Computed values

MgLaPt2Al2 [P-3m1] was studied in r²SCAN+SOC, where its volume equals 19.7 Å³ per atom.
Cd2HgZn3Te6 [P3m1] was studied in PBEsol, where its volume equals 31.0 Å³ per atom.
Within LDA, MgGa2PbN4 [I-42m] is found to have a volume of 12.7 Å³ per atom.
Within PET-OMAD-S+D3(BJ) (machine-learned potential), ZrS2 [R-3m] is found to have a volume of 20.9 Å³ per atom.
Within LDA, Pb2HgS2Se [P1] is found to have a volume of 24.8 Å³ per atom.
cubic V3Si (-2% strain applied along the [110] axis) was studied in HSE06, where its volume equals 12.6 Å³ per atom. Experiment gives unstrained V3Si (Pm-3n) a volume of 13.15 Å³/atom (diffraction).
Within r²SCAN, NbP2 [C2/m] is found to have a volume of 16.1 Å³ per atom.
Within r²SCAN+rVV10, AlSBr [C2/m] is found to have a volume of 25.8 Å³ per atom.
Within PET-OMat-S+D3(BJ) (machine-learned potential), LaLuO3 [R-3] is found to have a volume of 15.2 Å³ per atom.
Within PET-OMat-S+D3(BJ) (machine-learned potential), Ga2AlP3 [I-4m2] (at p = 4.5 GPa) is found to have a volume of 19.2 Å³ per atom.
CsRbH4N2 [Pm] (ε_biax = -1.5% in the (001) plane) was studied in PET-MAD-S 1.6+D3(BJ) (machine-learned potential), where its volume equals 15.6 Å³ per atom.
Within AM05, W2B3 [Imm2] is found to have a volume of 9.6 Å³ per atom.
LaPd2Al [Pmmn] was studied in PBEsol, where its volume equals 20.4 Å³ per atom.
Within HSE06, SrGaAlTe4 [P4/nbm] is found to have a volume of 33.4 Å³ per atom.
Within HSE06, NiAs-type AlAs [P63/mmc] is found to have a volume of 18.0 Å³ per atom. Experimentally, AlAs (F-43m) has a volume of 22.67 Å³/atom (diffraction).
Within r²SCAN, Al2SSe2 [Cc] (ε_biax = +2% in the (010) plane) is found to have a volume of 25.1 Å³ per atom.